Calculated properties

GaP (gallium phosphide) (R-3m, no. 166), at 12 GPa / revPBE+D3(BJ) / computed bandgap energy 0.62 eV; vs measured: GaP (phase not stated) at ambient pressure: band gap 2.25 eV (300 K, thermal band gap)
GePd6Si5 (P4mm, no. 99) / revPBE / near-Fermi-level density of states (DOS, window half-width ≈ 0.4 eV) 0.248 states/eV per atom
AlGa3O6 (R-3, no. 148) / GFN1-xTB (tight binding) / energy relative to the ordered R3 structure -1.631 meV per atom
Hf2O8TiZr (P-42m, no. 111), +1.5% biaxial strain in the (001) plane / PET-OMat-S (machine-learned potential) (remark: without LO-TO splitting) / highest optical phonon frequency at Γ 714 1/cm
Al2FeO6Ru (R3, no. 146), +2.25% biaxial strain in the (0001) plane / PET-OMat-S (machine-learned potential) / average volume per atom 10.1 Å^3/atom
PtInSn (P-4m2) / PBEsol / near-Fermi-level density of states (DOS, window half-width ≈ 0.4 eV) 0.332 states/eV per atom / energy relative to the ordered Pmmn structure 0.425 meV per atom
AgAl2Co (P4/mmm, no. 123) / PBE / magnetic moment 0.13 μ_B/atom
CoRh (Imma, no. 74) / PBEsol / average volume per atom 12.1 Å^3/atom
LaFeSi (P4/nmm), -4.5% uniaxial strain along [001] / PBEsol / near-Fermi-level density of states (DOS, window half-width ≈ 0.2 eV) 0.850 states/eV per atom / E(ε) − E(0) 8.654 meV per atom / uniaxial stress (+ tensile, − compressive) -3.509 GPa
MoO6W (P2_1/m, no. 11), P21/m order with 0% unlike pairs / PBE / computed bandgap energy 1.05 eV
YNbO4 (P2/c), started as P2/c / LDA / computed bandgap energy 3.19 eV; vs measured: YNbO4 (monoclinic fergusonite, C2/c): band gap 4.55 eV (powder, UV-vis diffuse reflectance)
MnI2 (manganese iodide) (C2/m, no. 12), +3.6% uniaxial strain along [010] / LDA (remark: doubtful) / mh* (harmonic average over directions) 1.045 m₀
IrO8RuTi2 (Cmm2, no. 35) / PBE / magnetic moment 0.07 μ_B/atom
alpha-Ga4GeO8 (C2/m, no. 12) / HSE06@PBE / computed bandgap energy 4.07 eV
C2PbSi (P6_3mc, no. 186) / LDA / average volume per atom 13.3 Å^3/atom
GaIn2Sb3 (P3m1, no. 156), +1% biaxial strain in the (0001) plane / PBEsol / average volume per atom 33.1 Å^3/atom